Calculated properties

Within PBE, HfTi2NiSi4 [No. 6] (-0.5% uniaxial strain along [001]) is found to have a D(E) averaged from about 0.2 eV below to about 0.2 eV above EF of 0.505 states/eV per atom. LaIrSi3 [No. 107] was studied in r²SCAN+SOC, where its volume per atom equals 18.1 Å³ per atom. When LaIrSi3 (I4mm) is measured, the volume is 18.04 Å³/atom (diffraction). Within r²SCAN, Nb6CN2 [No. 149] is found to have a D(E) averaged from about 0.2 eV below to about 0.2 eV above EF of 0.308 states/eV per atom. Within PBE, MoMn3Ge4 [No. 146] is found to have a net magnetic moment μ of 0.84 μ_B/atom. SrMnIn2 [P4/nmm] was studied in PBEsol, where its D(E) averaged from about 0.2 eV below to about 0.2 eV above EF equals 0.855 states/eV per atom and its max. atomic spin moment ms equals 3.546 μB. TiMoS4 [No. 10] (on the lattice of WMoS4) was studied in LDA, where its D(E) averaged from about 0.2 eV below to about 0.2 eV above EF equals 0.504 states/eV per atom. InGaSeTe [R3m] (-3% biaxial strain in the (0001) plane, other dimensions held) was studied in SevenNet-0+D3(BJ) (machine-learned potential) (remark: without LO-TO splitting), where its ω_max(Γ) equals 259 1/cm. HfZrTiSe6 [R3] was studied in LDA, where its volume per atom equals 22.4 Å³ per atom. Within PBE, TiSiC2 [No. 186] is found to have an electron band mass of 0.36 mₑ. In5AlP2As4 [No. 6] (-1.6% biaxial strain in the (001) plane) was studied in PBE0, where its theoretical smallest direct gap equals 1.552 eV. CdMg3Sn2O8 [No. 44] (+1.5% shear strain between [010] and [100]) was studied in PBEsol (remark: doubtful), where its harmonic mean of the directional hole effective masses equals 2.282 mₑ. W2MoS9 [No. 65] (at 2 GPa) was studied in TPSS, where its volume per atom equals 27.3 Å³ per atom.